DFT results

When orthorhombic Al4PAs3 (No. 25) (biaxial ε_∥ = +3%, (001) plane) is calculated with DFT-PBEsol (remark: doubtful), the static dielectric constant is 12.
We ran PET-OMat-S (machine-learned potential) on monoclinic Pt3CoGe2Si2 (No. 6) (remark: without LO-TO splitting) and found that its highest zone-center phonon is 350 cm⁻¹.
We ran DFT-PBEsol on monoclinic ScCu2InO4 (No. 12) and found that its formation energy is -1.8 eV per atom.
When monoclinic HfTi3N4 (No. 12) (biaxial ε_∥ = +4.5%, (001) plane) is calculated with PET-OMat-S (machine-learned potential), the energy relative to the unstrained cell is 57.44 meV/atom and the mean in-plane stress, positive in tension is 19.03 GPa.
When KIn2CSb (P4mm) is calculated with DFT-PBEsol, the volume is 27 Å³ per atom.
When a sheet of InGaSSe (+0.5% biaxial strain in its plane) is calculated with DFT (r2SCAN), the mean distance to the nearest neighbour is 2.507 Å, the height between the outermost atoms is 4.976 Å, the shortest distance from Ga to its first shell of neighbours is 2.412 Å and the longest distance from Ga to its first shell of neighbours is 2.623 Å.
When hexagonal LiTlIn2C2 (No. 187) is calculated with DFT-PBEsol, the density is 7.321 g/cm³, the mean distance to the nearest neighbour is 2.214 Å, the lattice constant a is 3.532 Å, the lattice constant c is 9.763 Å and the mean distance from the Li site to its 12 nearest neighbours is 2.573 Å.
When hexagonal Zr5CuSn3 (No. 193) (-1.5% strain applied along the [0001] axis) is calculated with PET-OMat-S (machine-learned potential), the volume is 21 Å³ per atom.
When rhombohedral ScSbSe2Te (No. 160) is calculated with MACE-MPA-0+D3(BJ) (machine-learned potential), the formation energy is -0.9 eV per atom.
When monoclinic Sn5MgO6 (No. 6) is calculated with r2SCAN+D3(BJ), the electron effective mass is 0.46 electron masses.
We ran PET-OMAD-S (machine-learned potential) on orthorhombic HfVB2 (No. 31) (strained +1.5% in shear between [001] and [010]) and found that its energy relative to the unstrained cell is 1.289 meV/atom and its shear stress is 2.575 GPa.
When beta-Zr2N2S is calculated with PET-MAD-S 1.6 (machine-learned potential), the bulk modulus is 159 GPa.
We ran HSE06@PBE on MgZnF4 (Cmmm) (-1.6% uniaxial strain along [010]) and found that its calculated band gap is 7.7 eV.
We ran DFT (r2SCAN) on monoclinic VIrS4 (No. 14) (under 5 GPa pressure) and found that its magnetic moment is 0.3 μB per atom.
We ran WC on orthorhombic W3Re (No. 71) (+1.6% strain applied along the [010] axis) and found that its density of states within about 0.2 eV of the Fermi level is 0.663 states/eV per atom and its mean Fermi velocity is 6.080 10⁵ m/s.
We ran DFT-PBE on Cs2AgTaS4 (Fddd) and found that its formation energy is -1.1 eV per atom.
We ran DFT-PBE on hexagonal Mn3Pt (No. 194) (+3% strain applied along the [1-100] axis) (remark: doubtful: it includes the strain energy of another functional's geometry) and found that its energy relative to the unstrained cell is -4.021 meV/atom.
We ran rev-vdW-DF2 on 1T-TiS2 (No. 164) (remark: without LO-TO splitting) and found that its highest zone-center phonon is 367 cm⁻¹.
We ran CHGNet 0.3.0 (machine-learned potential) on orthorhombic Ta2NbPS10 (No. 25) (under 1.5 GPa pressure) (remark: doubtful: the cells may differ in a second way, such as a distortion that only some of them made, so their differences needn't come from the stated change) and found that its volume is 22 Å³ per atom.
We ran PBE+D3 on GeSi2N4 (P21/m) (+1.6% biaxial strain in the (001) plane, other dimensions held) and found that its electron effective mass is 0.47 electron masses.
We ran DFT-PBEsol on rhombohedral AgBiSe2 (R-3m) and found that its formation energy is -0.3 eV per atom. In the lab, AgBiSe2 (P-3m1) shows a formation enthalpy of -94.1 kJ/mol, or -0.244 eV/atom (298 K, EMF).
When a sheet of WMoTe4 is calculated with DFT-PBE, the ionization energy is 4.8 eV.
When rhombohedral MgSnO3 (No. 161) (-3% strain applied along the [0001] axis) is calculated with DFT-PBEsol, the lattice constant a is 5.295 Å, the lattice constant c is 13.62 Å, the density is 5.752 g/cm³, the mean distance to the nearest neighbour is 2.034 Å, the shortest distance from O to its first shell of neighbours is 2.034 Å and the longest distance from O to its first shell of neighbours is 2.166 Å.
We ran DFT-PBE on elpasolite Cs2LiYCl6 (Fm-3m) and found that its volume is 30 Å³ per atom. Experimentally, Cs2LiYCl6 (Fm-3m) has a volume of 28.82 Å³/atom (diffraction).